Calculated properties

crystal; symmetry; system; method; remark; result; experimental value
ZrGeSi4N8; R3m; -; PET-MAD-S 1.6 (machine-learned potential); -; lowest zone-centre optic mode frequency (negative when imaginary) 113.9 cm^-1; -
SrIn2HfO6; R32; at 12 GPa; DFT-PBEsol; -; "lattice parameter a 5.679 Å; c 13.18 Å; ρ 8.009 g/cm³; average nearest-neighbor distance 2.048 Å; average distance from the In site to its 6 nearest neighbors 2.100 Å"; -
ZnSc2Se4; I-42m; -; DFT-PBE; -; directionally averaged hole effective mass (harmonic mean) 2.070 m_0; -
ordered InP0.25As0.5Sb0.25; Pmm2; -; PBE+D3; -; computed Eg 0.00 eV; -
FePtNi6; P4/mmm; +0.5% biaxial strain in the (110) plane; DFT-PBEsol; -; "DOS near EF (about ±0.2 eV) 1.254 states/eV per atom; spin polarization near the Fermi level -62.29 %; highest spin moment of any atom 2.818 μ_B; E(ε) − E(0) 0.696 meV per atom; average in-plane stress (tensile positive) 2.182 GPa"; -
InScZnO4; R3m; -; DFT (LDA); -; volume 12.2 Å³ per atom; -
ilmenite-type manganese metastannate; -; -3% biaxial strain in the (0001) plane; DFT-PBE; -; "lattice parameter a 5.256 Å; c 15.11 Å; ρ 6.109 g/cm³; average nearest-neighbor distance 2.060 Å; shortest center-to-vertex distance in the Sn coordination polyhedron 2.051 Å; longest Sn bond length in the first coordination shell 2.143 Å"; unstrained MnSnO3 (R-3): a = 5.359, c = 14.505 Å (diffraction)
ordered Sn0.125Ge0.875; Cm; +4.5% shear strain between [010] and [100]; DFT-PBE; -; "average nearest-neighbor distance 2.511 Å; shortest center-to-vertex distance in the Ge coordination polyhedron 2.473 Å; longest Ge bond length in the first coordination shell 2.668 Å"; -
Cd3ZnS4; P-43m; at 3 GPa; DFT (LDA); doubtful; mean clamped-ion dielectric constant 6.458; -
Si4C3Ge; Cm; -4.5% uniaxial strain along [100]; DFT-PBEsol; -; "longest Si bond length in the first coordination shell 2.124 Å; mean transverse normal strain 1.296 %"; -
ordered SbTeCl0.5I0.5; P3m1; -; GW (G0W0 from PBEsol); -; computed Eg 0.98 eV; -
lanthanum scandate; P63/mmc; on the lattice of YScO3; DFT-PBEsol; -; "average nearest-neighbor distance 2.063 Å; average distance from the La site to its 6 nearest neighbors 2.310 Å"; -
alpha-silicon nitride; P31c; -2.25% biaxial strain in the (0001) plane, other dimensions held; DFT-PBEsol; -; effective mass of electrons 0.66 m_0; Si3N4 (amorphous): electron mass = 0.5 m_e (film, approximate value)
PtNiRuSi6; Imm2; -; DFT-PBEsol; -; formation enthalpy -0.48 eV per atom; -
Cd4Hg4Te7Se; P3m1; -; PW91; -; computed lowest direct bandgap 0.162 eV; -
wurtzite BeTe; P63mc; -2.4% biaxial strain in the (0001) plane; DFT-PBE; -; "lattice parameter a 3.897 Å; c 6.643 Å; ρ 5.192 g/cm³; average nearest-neighbor distance 2.411 Å; shortest center-to-vertex distance in the Te coordination polyhedron 2.411 Å; longest Te bond length in the first coordination shell 2.456 Å"; unstrained BeTe (zincblende, F-43m): density = 5.09 g/cm³ (calculated (X-ray) density)